First-principles data

Formula & Symmetry & Case & Theory & Remark & Result & lab value \\
\hline
Al$_2$Se$_5$ & C2/m & -1% strain applied along the [010] axis & DFT (LDA) & without LO-TO splitting & top zone-centre optical mode 450 cm-1 & - \\
SrCeHg2 & P4/mmm & - & DFT-r2SCAN & - & net magnetic moment μ 0.30 μB per atom & - \\
ZnPbPAs & R3m & at the lattice parameters of ZnSnPAs & v2-sregTM & - & DOS within ~0.2 eV of E$_F$ 0.062 states/eV per atom & - \\
MgPtPd2 & P4/mmm & - & DFT-PBEsol & - & in-plane ρλ product 7.224 10⁻¹⁶ Ω m²; ρ$_{0λ}$ along c 6.029 10⁻¹⁶ Ω m²; polycrystalline Poisson's ratio ν (Hill average) 0.342; polycrystalline P-wave velocity 4.557 km s⁻¹; v$_t$ (polycrystal) 2.231 km s⁻¹; elastic Debye temperature θ$_D$ 303.1 K & - \\
Ru$_3$As$_2$ & P$\bar{3}$m1 & - & optB88-vdW & without LO-TO splitting & top zone-centre optical mode 282 cm-1 & - \\
CoBiTe & Pmn2$_1$ & - & BEEF-vdW & - & DOS within ~0.2 eV of E$_F$ 0.493 states/eV per atom & - \\
Sn2Si7C & R3m & +0.75% biaxial strain in the (0001) plane & MACE-MPA-0 (machine-learned potential) & without LO-TO splitting & top zone-centre optical mode 555 cm-1 & - \\
PH$_4$Br & P4/nmm & under +3% shear between [100] and [001] & rVV10 & - & lowest zone-centre optic mode frequency (negative when imaginary) 59.95 cm-1 & - \\
AlGa$_2$NAs$_2$ & Imm2 & +1.5% strain applied along the [100] axis & SevenNet-l3i5 (machine-learned potential) & - & E$_{strained}$ − E$_{unstrained}$ 0.974 meV atom⁻¹; σ$_{uniaxial}$ (tensile > 0) 1.125 GPa & - \\
B6SbP5 & P31m & - & PET-OMat-S+D3(BJ) (machine-learned potential) & - & mean atomic volume 12.3 Å³ per atom & - \\
ordered In$_{0.5}$Ga$_{0.5}$Te & R3m & - & HSE06+D3(BJ) & - & lowest zone-centre optic mode frequency (negative when imaginary) 22.62 cm-1 & - \\
CsKPdCl$_4$ & Pmmm & (001)-plane biaxial strain: -3% & DFT-r2SCAN & - & theoretical min. direct gap 1.835 eV & - \\
Mg$_4$GeTe$_3$S$_2$ & Cm & - & DFT-HSE06 & - & theoretical E$_g$ 0.70 eV & - \\
Rb2AuBi & Cmcm & - & DFT-HSE06 & - & formation enthalpy -0.46 eV atom⁻¹ & - \\
ordered Mg$_{0.5}$Zn$_{0.5}$Te & I$\bar{4}$2d & (110)-plane biaxial strain: +1% & DFT (LDA) & without LO-TO splitting & top zone-centre optical mode 273 cm-1 & - \\
FeCoNi$_2$ & P4/mmm & (001)-plane biaxial strain: +1% & DFT-r2SCAN & - & lattice constant a 3.516 Å; c-axis lattice parameter 3.548 Å; crystal density 8.788 g/cc; mean distance to the closest neighbouring atom 2.487 Å; shortest Fe–neighbor distance in the first coordination shell 2.487 Å; largest Fe–ligand distance in the first coordination shell 2.498 Å & - \\
MgPt$_6$Ag & Fm$\bar{3}$m & - & EAM (force field) & without LO-TO splitting & top zone-centre optical mode 401 cm-1 & - \\
Mg2ZnSTe2 & Imm2 & - & DFT-r2SCAN & - & formation enthalpy -1.00 eV atom⁻¹ & - \\
AuAlTe$_2$ & I$\bar{4}$2d & - & DFT-HSE06 & - & formation enthalpy -0.41 eV atom⁻¹ & - \\
InTaO$_4$ & Cmmm & +2% strain applied along the [100] axis & DFT-PBEsol & - & lowest zone-centre optic mode frequency (negative when imaginary) 75.42 cm-1; average lattice thermal conductivity at 300 K 18.05 W/m-K; direction-averaged lattice contribution to the thermal conductivity at 300 K with every element isotopically pure 18.08 W/m-K & - \\
Mg3CuAl3Ge2 & P-62m & - & WC & - & DOS within ~0.2 eV of E$_F$ 0.302 states/eV per atom & - \\
Al6BAs7 & R3m & - & LC-ωPBE+SOC & - & theoretical E$_g$ 5.46 eV & - \\
Mn2As & P4/nmm & - & DFT-r2SCAN & - & mean atomic volume 15.7 Å³ per atom & volume = 14.86 Å³/atom (diffraction) \\
CaLaRhCu & Amm2 & - & MACE-MPA-0 (machine-learned potential) & - & formation enthalpy -0.45 eV atom⁻¹ & - \\
Mg2SnGeN4 & Pc & - & DFT-r2SCAN & - & m$_h$* (harmonic average over directions) 0.562 m_e; highest zone-center phonon frequency of the computed cell 734.9 cm-1; enthalpy of mixing ΔH$_{mix}$ from the Pna21 end members MgGeN$_2$ and MgSnN$_2$ 6.119 meV atom⁻¹ & - \\
VSi$_2$I$_6$ & C2/m & - & N12 & - & net magnetic moment μ 0.33 μB per atom & - \\
Ga$_2$Al$_2$AsBi$_3$ & P3m1 & - & optPBE-vdW & - & theoretical E$_g$ 0.00 eV & - \\
ScTiZr$_6$Cu$_4$ & I4mm & (001)-plane biaxial strain: +2.4% & BEEF-vdW & - & DOS within ~0.4 eV of E$_F$ 0.810 states/eV per atom & - \\
Ba3Sc4O9 & R-3 & - & DFT-PBEsol & - & m$_h$* (harmonic average over directions) 1.212 m_e & - \\
YAgSeS & P3m1 & (0001)-plane biaxial strain: -1% & DFT-r2SCAN & - & ε$_⊥$ (normal to the (0001) plane) 0.967 % & - \\
Cd$_4$Hg$_2$STe$_5$ & P3m1 & (0001)-plane biaxial strain: -1% & M08-HX & - & theoretical E$_g$ 2.43 eV & - \\
CsKPdO$_2$ & C2/m & - & M08-HX & - & theoretical E$_g$ 6.13 eV & - \\